Calculated properties

formula  space group  case  functional  remark  result  experimental value
Ta8MnFeP2  P422  1 + 1 superlattice  optB86b-vdW  -  magnetic moment 0.08 μB per atom  -
AgAu  Pmma  3 + 3 superlattice  PBEsol  -  bulk modulus 143 GPa  -
TaNbN2  Pmma, orthorhombic  1 + 1 superlattice  r²SCAN  -  mean distance from Ta to its 6 nearest neighbours 2.209 Å  -
K2AlInSb2  Cm  3 + 3 superlattice  TPSS  doubtful: it includes the strain energy of another functional's geometry  formation energy -0.31 eV per atom  -
HfZrTiAlN  Amm2, orthorhombic  1 + 1 superlattice  r²SCAN  -  mean distance from Ti to its 2 nearest neighbours 2.110 Å  -
Nb2V2PdIn  Cmmm, orthorhombic  1 + 1 superlattice  vdW-DF-cx  doubtful: it includes the strain energy of another functional's geometry  formation energy -0.09 eV per atom  -
Sb2S2Te  -  two-dimensional structure  HSE06+D3  -  ionization energy 6.21 eV  -
NbVRu3Ge2  R3m, rhombohedral  1 + 1 superlattice  PET-OMat-S (machine-learned potential)  -  volume 15.4 Å³ per atom  -
MnPtSe2S2  P2/m, monoclinic  4 + 4 superlattice  r2SCAN+rVV10  -  formation energy -0.59 eV per atom  -
ZrTiTa2V4Ge4  Pmm2, orthorhombic  2 + 2 superlattice  r²SCAN  -  volume 15.5 Å³ per atom  -
TiRu  P4/nmm, tetragonal  -  revTPSS  -  density of states within about 0.4 eV of the Fermi level 0.838 states/eV per atom  -
GdNiSn  P63/mmc  -  r²SCAN  -  density of states within about 0.4 eV of the Fermi level 0.604 states/eV per atom; spin polarisation near the Fermi level 8.95 %; largest spin moment on one atom 6.821 μB  -
Mn2SSe2  -  two-dimensional structure, two layers, turned 180°, Se over S  LDA  -  magnetic moment 1.23 μB per atom  -
Sr2CuO3  Immm, orthorhombic  -  r²SCAN  -  density 5.486 g/cm³; mean distance to the nearest neighbour 2.133 Å; lattice constant a 3.510 Å; lattice constant b 3.929 Å; lattice constant c 12.59 Å; mean distance from Sr to its 7 nearest neighbours 2.593 Å  a = 3.496 Å (X-ray powder diffraction, on the paper's own axes)
Hf4Zr3Ti3Rh2  R-3m  2 + 2 superlattice  r²SCAN  -  volume 19.6 Å³ per atom  -
Y4CdPdAg2  P4/mmm, tetragonal  1 + 1 superlattice  LDA+SOC  -  density of states within about 0.4 eV of the Fermi level 0.764 states/eV per atom  -
CaPd2GeSi  I4mm, tetragonal  -  MACE-MPA-0 (machine-learned potential)  -  bulk modulus 88 GPa  -
Ni3HgGa2  P4/mmm, tetragonal  -  r²SCAN  -  density of states within about 0.4 eV of the Fermi level 0.468 states/eV per atom  -
Mn2Pd4SiGe  Amm2  1 + 1 superlattice  PBEsol  -  formation energy -0.39 eV per atom  -
Nd2O3  P-3m1, trigonal  -  PBEsol  -  magnetic moment 1.20 μB per atom  -
SrPt3C  P4mm, tetragonal  -  r²SCAN  -  density of states within about 0.4 eV of the Fermi level 0.202 states/eV per atom  -
wurtzite AlN  -  -  vdW-DF-cx  -  hole mass (harmonic mean over directions) 0.638 m_e; shear modulus (Hill average) 119.9 GPa; Young's modulus (Hill average) 299.2 GPa; elastic constant C11 374.5 GPa; elastic constant C12 133.1 GPa; elastic constant C13 101.6 GPa  shear modulus 137 GPa (ceramic, 298 K, hot-pressed), Young's modulus 320 GPa (295 K, ultrasonic pulse-echo overlap), C11 410.5 GPa (single crystal, ultrasonic pulse-echo), C12 140 GPa (hexagonal, single crystal, extracted by fitting measured SAW data, surface acoustic wave velocities), C13 98.9 GPa (single crystal, ultrasonic pulse-echo)
TaIrRhZn  I-4m2  -  PBEsol  -  calculated band gap 0.00 eV  -
SiSe2  Ibam, orthorhombic  -  HSE06+D3  -  volume 30.0 Å³ per atom  volume 28.25 Å³/atom (diffraction)
NbCrB3  C2/m, monoclinic  2 + 2 superlattice  SevenNet-l3i5 (machine-learned potential)  -  bulk modulus 285 GPa  -
SrCaTi2O6  P4/mmm, tetragonal  2 + 2 superlattice  HSE06+BSE  -  reflectance at 589 nm 18.04 %; refractive index at 589 nm 2.477  -
Pd3Pt3Cu4  P2/c, monoclinic  2 + 2 superlattice  HSE06  -  formation energy -0.09 eV per atom  -
PtSiGe  P4/nmm  1 + 1 superlattice  OFR2  -  volume 17.0 Å³ per atom  -
Zr2CuAsP  P3m1, trigonal  2 + 2 superlattice  r²SCAN  -  volume 17.3 Å³ per atom  -
ZnHg2TeSe2  Cmc21  -  evGW0@r2SCAN  -  calculated band gap 0.47 eV  -
NaTiS2  P-3m1, trigonal  -  r²SCAN  -  lattice constant a 3.511 Å; lattice constant c 6.782 Å; density 3.095 g/cm³; mean distance to the nearest neighbour 2.567 Å; mean distance from Na to its 6 nearest neighbours 2.818 Å  -
NbWC2  Pmc2_1, orthorhombic  4 + 4 superlattice  PBEsol+DMFT  -  largest lasting moment of a d shell in the paramagnet 0.115 μB; largest instantaneous moment of a d shell 1.655 μB; mass enhancement of the quasiparticles 1.043  -